Simulation summary

monoclinic MgCd<sub>2</sub>ZnO<sub>4</sub> (Pm) ((001) biaxial strain, ε = +3.6%) was studied in DFT-PBEsol, where its lattice constant a equals 5.460 angstrom, its unit-cell parameter b equals 3.528 angstrom, its c lattice constant equals 5.877 angstrom, its D<sub>calc</sub> equals 5.552 g/cm3, its average nearest-neighbour interatomic distance equals 2.029 angstrom and its shortest O nearest-neighbour distance equals 1.960 angstrom.

rhombohedral B<sub>6</sub>N<sub>5</sub>P (R3) ((0001) biaxial strain, ε = -1.2%) was studied in DFT-PBE, where its conduction-band effective mass equals 0.41 m_0.

Within Tersoff (force field), Ge2Si (I-4m2) (+2% biaxial strain in the (110) plane, other dimensions held) is found to have a wavenumber of the lowest-lying optical phonon at the Brillouin zone centre (negative if imaginary) of 134.6 1/cm.

Within DFT-PBEsol, hexagonal ScCd<sub>2</sub>InO<sub>5</sub> (P6<sub>3</sub>/mmc) is found to have a wavenumber of the lowest-lying optical phonon at the Brillouin zone centre (negative if imaginary) of 21.33 1/cm.

rhombohedral Mg<sub>2</sub>TiGeO<sub>6</sub> (R3) was studied in DFT-PBE (remark: without LO-TO splitting), where its highest-frequency Γ mode without LO–TO splitting equals 679 1/cm.

Within DFT-PBE, tetragonal ordered Si<sub>0.25</sub>Ge<sub>0.75</sub> (P-4m2) (remark: without LO-TO splitting) is found to have a highest-frequency Γ mode without LO–TO splitting of 383 1/cm.

Experimentally, ZrN (Fm-3m) has a volume of 11.99 Å³/atom (diffraction). rock-salt zirconium(III) nitride (Fm-3m) was studied in rev-vdW-DF2, where its cell volume per atom equals 12.1 A^3/atom.

tetragonal TiNbO<sub>4</sub> (I-4m2) was studied in DFT-r2SCAN, where its net spin moment equals 0.13 μB/atom.